WMoS3Te (space group P-6m2) / PBE+D3(BJ) / average volume per atom: 18.9 Å³ per atom
Nb2CN (space group P4/mmm, no. 123), +0.5% isotropic strain within the (001) plane / GGA-PBEsol / average volume per atom: 10.8 Å³ per atom
CdPbO3 (space group R32, no. 155) / GGA-PBEsol / average volume per atom: 14.0 Å³ per atom
platinum digermanide (space group Pnnm, no. 58) / GGA-PBEsol / average volume per atom: 17.4 Å³ per atom; vs measured: volume = 17.39 Å³/atom (diffraction)
TaSnPtS6 (space group P3m1, no. 156), pressurized to 3 GPa / vdW-DF-cx / average volume per atom: 18.8 Å³ per atom
2H-gallium monophosphide / GFN1-xTB (tight binding) / average volume per atom: 22.5 Å³ per atom; vs measured: GaP (F-43m): volume = 20.24 Å³/atom (diffraction)
TiSnS4 (space group P3m1, no. 156), pressurized to 1.5 GPa / MACE-MPA-0+D3(BJ) (machine-learned potential) / average volume per atom: 20.0 Å³ per atom
YScAlN3 (space group I4mm), at 6 GPa / GGA-PBE / average volume per atom: 11.6 Å³ per atom
cubic Rb2KInF6, +2.4% isotropic strain within the (001) plane / GGA-PBEsol / average volume per atom: 19.7 Å³ per atom; vs measured: unstrained Rb2KInF6 (Fm-3m): volume = 18.78 Å³/atom (298 K, diffraction)
In4N3Cl3 (space group Cm, no. 8), -1% isotropic strain within the (001) plane / PET-MAD-S 1.6+D3(BJ) (machine-learned potential) / average volume per atom: 20.3 Å³ per atom
SrCoCrF7 (space group C2, no. 5) / PBE+U / average volume per atom: 13.2 Å³ per atom
Ti2GaAl (space group Pmmm), -1% biaxial strain in the (001) plane / GGA-PBE / average volume per atom: 15.8 Å³ per atom